Computed values

[HSE06] Pd₃Se₂ [No. 155], at 5 gigapascals (remark: without LO-TO splitting): top optical phonon = 237 cm-1
[PET-MAD-S 1.6 (machine-learned potential)] SrMg₂PAs [No. 156]: elastic constant C44 = 44.37 GPa, Poisson's ratio (Hill average) = 0.176, longitudinal speed of sound in a polycrystal = 5.636 km/s, transverse speed of sound in a polycrystal = 3.535 km/s, elastic Debye temperature = 401.1 K
[MS-PBEl] Pd2AlGa [P4/mmm]: theoretical band gap = 0.00 eV
[LDA] RbLaS2 [R-3m]: volume = 28.9 Å³/atom; vs observed: volume 30.54 Å³/atom (293 K, diffraction)
[HSE06] Al₅N₄As [No. 44]: energy of formation = -1.09 eV/atom
[AM05] TiAs (titanium arsenide) [No. 187], -3% biaxial strain parallel to (0001), zero out-of-plane strain: density of states within about 0.2 eV of the Fermi level = 1.067 states/eV per atom, mean Fermi velocity = 2.409 10⁵ m/s, spin polarisation near the Fermi level = -19.99 %, largest spin moment on one atom = 0.390 μB, energy relative to the unstrained cell = 23.24 meV/atom, mean in-plane stress, positive in tension = -7.513 GPa
[PBEsol] NiAgCu₃ [No. 160]: density of states within about 0.2 eV of the Fermi level = 0.500 states/eV per atom, spin polarisation near the Fermi level = -12.89 %, shear modulus (Hill average) = 57.69 GPa, Young's modulus (Hill average) = 154.9 GPa, elastic constant C11 = 268.1 GPa, elastic constant C12 = 127.7 GPa
[vdW-DF3-opt2] CdSn [Pm-3m]: volume = 25.0 Å³/atom
[PET-OMat-S (machine-learned potential)] Al₃PAs₂ [No. 44]: shear modulus (Hill average) = 41.38 GPa, Young's modulus (Hill average) = 104.1 GPa, Poisson's ratio (Hill average) = 0.258, Vickers hardness (empirical estimate) = 6.248 GPa, longitudinal speed of sound in a polycrystal = 6.293 km/s, transverse speed of sound in a polycrystal = 3.593 km/s
[optB88-vdW] Hf₄NiGe [No. 97]: volume = 18.6 Å³/atom
[PET-OMat-S (machine-learned potential)] Ag₂HgPbTe₄ [No. 121]: lowest optical phonon at the zone centre (negative if imaginary) = 26.41 cm⁻¹
[PET-OMAD-S (machine-learned potential)] BaCN2 [R-3m]: volume = 20.0 Å³/atom
[HSE12s] D03 Mn3Ga [Fm-3m] (remark: not the ground state; doubtful; without LO-TO splitting): top optical phonon = 216 cm-1
[PBEsol] MgCu4Sn [F-43m], +2% biaxial strain in the (001) plane: density of states within about 0.2 eV of the Fermi level = 0.158 states/eV per atom, energy relative to the unstrained cell = 6.631 meV/atom, mean in-plane stress, positive in tension = 3.632 GPa
[r2SCAN+rVV10] In₂BaCl₂Br₂ [No. 12] (remark: without LO-TO splitting): top optical phonon = 172 cm-1
[r2SCAN] As2O3 [P31c], at 7.5 GPa: change in volume = -19.82 %
[PBEsol] WNb [R3]: density of states within about 0.2 eV of the Fermi level = 0.911 states/eV per atom
[LDA] palmierite-type Ba₃Nb₂O₈, -2% (10-10) biaxial strain: theoretical band gap = 4.43 eV
[HSE06] HgMg₃S₃Se [No. 160] (remark: without LO-TO splitting): top optical phonon = 388 cm-1
[r2SCAN+rVV10] NbReSe₂Te₂ [No. 156] (remark: doubtful: two programs disagree under rVV10): net moment = 0.23 μB/atom
[PET-OMat-S (machine-learned potential)] TaCu₂Al [No. 225]: longitudinal speed of sound in a polycrystal = 4.583 km/s, transverse speed of sound in a polycrystal = 1.915 km/s, elastic Debye temperature = 266.4 K
[PET-OMat-S (machine-learned potential)] AlZr₃Ti₂ [No. 123]: shear modulus (Hill average) = 33.59 GPa, Young's modulus (Hill average) = 89.75 GPa, elastic constant C11 = 133.8 GPa, elastic constant C12 = 63.90 GPa, elastic constant C13 = 79.50 GPa, elastic constant C33 = 109.0 GPa
[PET-OMat-S (machine-learned potential)] Ba₄Pt₂ZnCuSb₄ [No. 44]: lowest optical phonon at the zone centre (negative if imaginary) = 33.70 cm⁻¹
[PBEsol] CsRbV2P4 [F-43m]: energy of formation = -0.27 eV/atom
[optB88-vdW] RbNa₂CuS₂ [No. 139] (remark: doubtful): hole mass (harmonic mean over directions) = 1.559 m_e
[TM] Cd2HfSnO6 [R3], -3% biaxial strain in the (0001) plane: energy relative to the unstrained cell = 23.89 meV/atom, mean in-plane stress, positive in tension = -10.01 GPa
[HSE06+BSE] NaGeCl₃ [No. 161], +2.25% (0001) biaxial strain: binding energy of the lowest direct exciton = 1.272 eV, energy of the lowest bright exciton = 3.751 eV, refractive index at 589 nm with excitons = 1.911
[GW (G₀W₀@r2SCAN)] HfSSe [No. 156], -4.5% biaxial strain parallel to (0001), zero out-of-plane strain: theoretical smallest direct gap = 2.010 eV
[BEEF-vdW] Cs₂OsO₂F₄ [No. 12]: volume = 21.0 Å³/atom
[PBEsol] MoCd4 [Im-3m]: density of states within about 0.2 eV of the Fermi level = 0.737 states/eV per atom, spin polarisation near the Fermi level = -43.89 %, shear modulus (Hill average) = 20.84 GPa, Young's modulus (Hill average) = 55.27 GPa, elastic constant C11 = 68.08 GPa, elastic constant C12 = 45.29 GPa
[WC] ZrTiAg₂In₂ [No. 115]: highest zone-centre vibration of the computed cell = 221.0 cm⁻¹, energy of mixing from ZrAgIn and TiAgIn in the F-43m structure = 9.236 meV/atom
[rev-vdW-DF2] PtPd₂Ga [No. 123]: energy of formation = -0.43 eV/atom